{"compound": "Sc2BiFeO6", "space_group": "Cm, No. 8", "system": "biaxially strained by +2% in the (001) plane", "method": "PBEsol", "cell volume per atom [Å3/atom]": 17.5}
{"compound": "CdHgV2O7", "space_group": "Ima2, No. 46", "method": "PBE+U", "cell volume per atom [Å3/atom]": 12.2}
{"compound": "cubic BaTiO3", "space_group": "Pm-3m", "method": "PW91", "cell volume per atom [Å3/atom]": 13.0, "observed": "volume = 12.86 Å³/atom (diffraction)"}
{"compound": "ZnSn3O4", "space_group": "P4mm, No. 99", "method": "LDA", "cell volume per atom [Å3/atom]": 16.5}
{"compound": "In2GaAlO6", "space_group": "Cm", "system": "+1.6% uniaxial strain along [010]", "method": "PBE", "cell volume per atom [Å3/atom]": 12.3}
{"compound": "Ba2SrTi3O9", "space_group": "Cmmm, No. 65", "system": "at 4 GPa", "method": "r2SCAN", "cell volume per atom [Å3/atom]": 12.3}
{"compound": "anti-Ruddlesden-Popper Ba4Sb2O", "method": "MACE-MPA-0 (machine-learned potential)", "cell volume per atom [Å3/atom]": 37.2, "observed": "volume = 33.55 Å³/atom (diffraction)"}
{"compound": "MnMoN2", "space_group": "P-6m2", "method": "SevenNet-l3i5 (machine-learned potential)", "cell volume per atom [Å3/atom]": 9.5}
{"compound": "ZrFe6Ge6", "space_group": "P6/mmm", "system": "+2.4% biaxial strain in the (11-20) plane", "method": "MACE-MPA-0 (machine-learned potential)", "cell volume per atom [Å3/atom]": 14.3, "observed": "unstrained ZrFe6Ge6 (P6/mmm): volume = 13.59 Å³/atom (diffraction)"}
{"compound": "Ni6Al7In2", "space_group": "R3, No. 146", "system": "-1.2% uniaxial deformation along [1-100]", "method": "PET-OMAD-S (machine-learned potential)", "cell volume per atom [Å3/atom]": 14.2}
{"compound": "w-AlN", "method": "r2SCAN", "cell volume per atom [Å3/atom]": 10.4, "observed": "volume = 10.43 Å³/atom (diffraction)"}
{"compound": "anatase TiO2", "space_group": "I41/amd", "system": "+2.4% uniaxial strain along [001]", "method": "GFN1-xTB (tight binding)", "cell volume per atom [Å3/atom]": 10.3, "observed": "unstrained TiO2 (I41/amd): volume = 11.35 Å³/atom (298 K, diffraction)"}